DFT results

monoclinic Ag2Hf2NbPO10 (C2) / r2SCAN / average electronic part of the relative permittivity 3.810 / long-wavelength index of refraction (isotropic average) 1.952
trigonal indium(I) selenide (P-3m1) / BEEF-vdW / E_form -0.35 eV per atom
cubic Pd2NiSn (Fm-3m) / SevenNet-0 (machine-learned potential) / frequency of the lowest Γ-point optical mode (negative values denote imaginary frequencies) 93.56 1/cm
cubic LaSrMg4 (F-43m) / r2SCAN / E_form -0.12 eV per atom
rhombohedral ordered RbIBr0.5Cl1.5 (R3m) / PBEsol / average electronic part of the relative permittivity 3.594 / long-wavelength index of refraction (isotropic average) 1.896 / birefringence Δn (n_e − n_o) 0.531
hexagonal KYO2 (P6_3/mmc) / r2SCAN+D3(BJ)-ATM (remark: without LO-TO splitting) / highest-frequency Γ mode without LO–TO splitting 524 1/cm
Ti2Pt2S6TeSe (Cm), on the lattice of Sn2Pt2S6TeSe / rVV10 / frequency of the lowest Γ-point optical mode (negative values denote imaginary frequencies) -25.05 1/cm
CdZnS2 (R3m) / PET-OMat-S (machine-learned potential) / isotropic average of the lattice thermal conductivity tensor at room temperature 7.247 W/mK / in-plane (⊥ c) lattice thermal conductivity at room temperature 7.910 W/mK / κ_L along the c axis at room temperature 5.922 W/mK / average lattice thermal conductivity of the isotopically pure crystal at room temperature 7.478 W/mK
kullerudite (nickel diselenide) / WC / electronic DOS in a window of about ±0.2 eV centered on the Fermi energy 0.600 states/eV per atom
hexagonal magnesium cyanamide (P6_3/mmc), +2.25% shear, axes [1-100] and [0001] / r2SCAN / mean NN distance 1.466 Å / smallest first-neighbour distance of carbon 1.223 Å / maximum distance from C to its first-shell neighbors 1.223 Å
trigonal BaIrRhO6 (P312) / HSE06 (remark: without LO-TO splitting) / highest-frequency Γ mode without LO–TO splitting 725 1/cm
tetragonal IrRh2 (I4/mmm) / r2SCAN / theoretical band gap 0.00 eV
rock-salt InN (Fm-3m), -0.8% biaxial strain in the (110) plane / optB88-vdW / volume per atom 13.1 A^3/atom; vs expt.: unstrained InN (P63mc): volume 15.39 Å³/atom (diffraction)
white tin (tin), (110) plane strained biaxially by -2% / r2SCAN / cell length a 5.851 Å / lattice parameter c 3.142 Å / density 7.335 g/cm³ / mean NN distance 3.029 Å / smallest first-neighbour distance of tin 3.029 Å / maximum distance from Sn to its first-shell neighbors 3.142 Å; vs expt.: unstrained Sn (white tin (tetragonal), I41/amd): density 7.31 g/cm³; unstrained Sn (βSn, I41/amd): a = 5.831, c = 3.182 Å (in Ni-P-Sn multiphase sample, may dissolve Ni, XRD)
TaNbSi2C4 (P3m1), -1.5% biaxial strain in the (10-10) plane / r2SCAN / frequency of the lowest Γ-point optical mode (negative values denote imaginary frequencies) 68.83 1/cm
Ta2W2CN3 (P3m1) / r2SCAN / volume per atom 10.6 A^3/atom